Simulation summary

AlPtTiLi (F-43m), on the lattice of LiTiPtGa by PBE0 => calculated smallest direct gap 2.860 eV
YSH (P-6m2) by DD-r2SCANH => calculated smallest direct gap 3.343 eV
PbAlO3 (P-31m) by HSE06 => calculated smallest direct gap 1.246 eV
YNbO4 (P2/c), +1.2% uniaxial strain along [100] by HSE06 => calculated smallest direct gap 5.426 eV, energy relative to the unstrained cell 1.358 meV/atom, uniaxial stress, positive in tension 3.005 GPa [observed: YNbO4 (C2/c): optical gap 4.4 eV (at an unstated temperature, from Tauc plots of transmittance, on a single crystal)]
CaZrN2 (R-3m), -0.5% biaxial strain in the (0001) plane by HSE06 => calculated smallest direct gap 2.121 eV
AsNO (Cc) by HSE06 => calculated smallest direct gap 4.824 eV
MgPb2SSe2 (P-3m1) by PBE0 => calculated smallest direct gap 1.708 eV
Lu3O4Br (P4/mmm), on the lattice of La3O4Br by HSE06 => calculated smallest direct gap 3.686 eV
PbCaCl2I2 (P-1) by HSE06 => calculated smallest direct gap 4.086 eV
InScY2N4 (Pmm2), -2.4% uniaxial strain along [001] by PBE0-1/3 => calculated smallest direct gap 3.165 eV
WMg2O5 (Cmcm) by PBEsol => calculated smallest direct gap 2.834 eV
TiLi2K2Se4 (C222), +1.5% shear strain between [100] and [001] by vdW-DF => calculated smallest direct gap 1.717 eV
Li2TlGaSe4 (I-4) by HSE06 => calculated smallest direct gap 2.163 eV
NaInO2 (R3m) by HSE06 => calculated smallest direct gap 3.438 eV [observed: NaInO2 (rhombohedral delafossite, R-3m): band gap 3.9 eV (powder, diffuse reflectance spectroscopy)]
SnSi3 (R3m) by r2SCAN50 => calculated smallest direct gap 3.161 eV
Al2InN3 (I-4m2) by revPBE0 => calculated smallest direct gap 3.673 eV
Y6C3Se2S (C2/m), +1% biaxial strain in the (001) plane by r2SCAN => calculated smallest direct gap 0.505 eV
Zn4Mg2TeSSe4 (C2/m), on the lattice of Mg2Cd4TeSSe4 by HSE06 => calculated smallest direct gap 0.275 eV
WO3 (Pbcn), +1% uniaxial strain along [100] by DSH => calculated smallest direct gap 3.649 eV [observed: unstrained WO3 (P21/c): smallest direct gap 3.5 eV (direct optical gap, photoelectrochemical)]
α-magnesium dihydride, at 4.5 GPa by HSEsol => calculated smallest direct gap 5.857 eV
delafossite silver aluminium oxide (R-3m), +4.5% shear strain between [0001] and [11-20] by r2SCANh => calculated smallest direct gap 4.088 eV
Pb3Sn2S2Se3 (R3m), -1% biaxial strain in the (11-20) plane by HSE06 => calculated smallest direct gap 0.283 eV, energy relative to the unstrained cell 1.093 meV/atom, mean in-plane stress, positive in tension -0.732 GPa
CdBeSeTe (Pmm2), +0.5% uniaxial strain along [001] by LDA => calculated smallest direct gap 0.813 eV
Ga2In2S3Se (R3m) by vdW-DF3-opt2 => calculated smallest direct gap 0.706 eV
LiIO3 (P63) by M06-2X => calculated smallest direct gap 8.465 eV
InLaSe3 (Pnma) by optB88-vdW => calculated smallest direct gap 0.887 eV
cadmium silicon diphosphide (I-42d) by r2SCAN0 => calculated smallest direct gap 2.798 eV [observed: smallest direct gap 2.71 eV (chalcopyrite, 90 K, thermoreflectance)]
normal spinel magnesium aluminium oxide, -0.8% uniaxial strain along [110] by HSE12s => calculated smallest direct gap 7.618 eV
rubidium tantalate (Pm-3m) by LDA => calculated smallest direct gap 2.475 eV
magnesium carbodiimide (R-3m), +2% biaxial strain in the (11-20) plane by HSE06 => calculated smallest direct gap 5.888 eV
Ca2TiO4 (I4/mmm) by optPBE-vdW => calculated smallest direct gap 2.188 eV
CoI3 (R-3), at 1.5 GPa by DD-r2SCANH => calculated smallest direct gap 1.711 eV